DFT results

V5S6 in P-31c by HSE06 hybrid DFT => calculated minimum vertical gap between the valence and conduction bands 0.77 eV
HoCd$_{2}$NbO$_{6}$ in P2$_{1}$, #4 by HSE06 hybrid DFT (remark: 4f levels left out) => calculated minimum vertical gap between the valence and conduction bands 4.26 eV, calculated band gap including spin-orbit coupling 4.26 eV
Lu$_{2}$MgO$_{4}$ in Fd$\bar{3}$m, #227 by HSE06 hybrid DFT => calculated minimum vertical gap between the valence and conduction bands 5.44 eV
AlWO$_{4}$F in C2/c, #15 by HSE06 hybrid DFT => calculated minimum vertical gap between the valence and conduction bands 6.16 eV, calculated band gap including spin-orbit coupling 5.91 eV
Cs$_{2}$InGaTeS$_{3}$ in C2/c, #15 by HSE06 hybrid DFT => calculated minimum vertical gap between the valence and conduction bands 3.17 eV
K$_{2}$ZnZrSe$_{3}$S in Cm, #8 by r2SCAN meta-GGA => calculated minimum vertical gap between the valence and conduction bands 0.93 eV
MgZnTeSe in R3m, #160 by HSEsol => calculated minimum vertical gap between the valence and conduction bands 2.45 eV, calculated band gap including spin-orbit coupling 2.16 eV, crystal density 4.54 g/cm^3, decomposition energy (negative if stable) 37 meV per atom
BaLu$_{2}$Te$_{4}$ in Pnma, #62 by HSE06 hybrid DFT => calculated minimum vertical gap between the valence and conduction bands 1.33 eV, calculated band gap including spin-orbit coupling 1.07 eV
antifluorite Mg2Sn in Fm-3m by HSE06 hybrid DFT => calculated minimum vertical gap between the valence and conduction bands 2.12 eV, calculated band gap including spin-orbit coupling 0.00 eV [measured: smallest direct gap = 1.2 eV, band gap = 0.35 eV (an indirect gap, extrapolated to 0 K)]
KScSeS in R3m, #160 by HSE06+D3 => calculated minimum vertical gap between the valence and conduction bands 3.28 eV, calculated band gap including spin-orbit coupling 2.19 eV, crystal density 3.49 g/cm^3, decomposition energy (negative if stable) 6 meV per atom
RbKAl$_{2}$Ta$_{2}$O$_{6}$F$_{6}$ in Imm2, #44 by HSE06 hybrid DFT => calculated minimum vertical gap between the valence and conduction bands 5.92 eV
Na$_{3}$Pr$_{2}$YO$_{6}$ in Fddd, #70 by HSE06 hybrid DFT (remark: 4f levels left out) => calculated minimum vertical gap between the valence and conduction bands 5.29 eV
NaBa$_{3}$CaB$_{3}$N$_{6}$ in R$\bar{3}$m, #166 by HSE06 hybrid DFT => calculated minimum vertical gap between the valence and conduction bands 3.80 eV, calculated band gap including spin-orbit coupling 3.36 eV, crystal density 4.19 g/cm^3, decomposition energy (negative if stable) 27 meV per atom
NaLiTlMgSbSe$_{4}$ in R3m, #160 by HSE06 hybrid DFT => calculated minimum vertical gap between the valence and conduction bands 1.01 eV
beta-strontium orthosilicate by HSE06 hybrid DFT => calculated minimum vertical gap between the valence and conduction bands 6.37 eV
ZnSi$_{7}$P$_{2}$ in I$\bar{4}$m2, #119 by HSE06 hybrid DFT => calculated minimum vertical gap between the valence and conduction bands 0.85 eV
Li$_{11}$GaMo$_{6}$O$_{24}$ in P1, #1 by HSE06 hybrid DFT => calculated minimum vertical gap between the valence and conduction bands 3.57 eV, crystal density 3.15 g/cm^3
Si5Se2S8 in Ibam by HSE06 hybrid DFT => calculated minimum vertical gap between the valence and conduction bands 3.19 eV, calculated band gap including spin-orbit coupling 3.17 eV
alpha-strontium metasilicate by HSE06 hybrid DFT => calculated minimum vertical gap between the valence and conduction bands 6.48 eV, calculated band gap including spin-orbit coupling 6.42 eV
HgBe7Te8 in C2 by HSE06 hybrid DFT => calculated minimum vertical gap between the valence and conduction bands 2.50 eV, calculated band gap including spin-orbit coupling 2.16 eV
wurtzite gallium arsenide in P6$_{3}$mc, #186 by HSE06 hybrid DFT => calculated minimum vertical gap between the valence and conduction bands 1.33 eV, calculated band gap including spin-orbit coupling 1.21 eV [measured: GaAs (F-43m): band gap = 1.42 eV (296 K, photoluminescence peak), band gap = 1.43 eV (bulk)]
MgHg$_{3}$Te$_{4}$ in I$\bar{4}$2m, #121 by HSE06 hybrid DFT => calculated minimum vertical gap between the valence and conduction bands 0.80 eV, calculated band gap including spin-orbit coupling 0.50 eV
SnGe$_{6}$Si in I$\bar{4}$2m, #121 by HSE06 hybrid DFT => calculated minimum vertical gap between the valence and conduction bands 0.66 eV, calculated band gap including spin-orbit coupling 0.40 eV, crystal density 5.07 g/cm^3, decomposition energy (negative if stable) 29 meV per atom
NiMo$_{2}$O$_{7}$ in P$\bar{1}$, #2 by r2SCAN+U+rVV10 => calculated minimum vertical gap between the valence and conduction bands 2.38 eV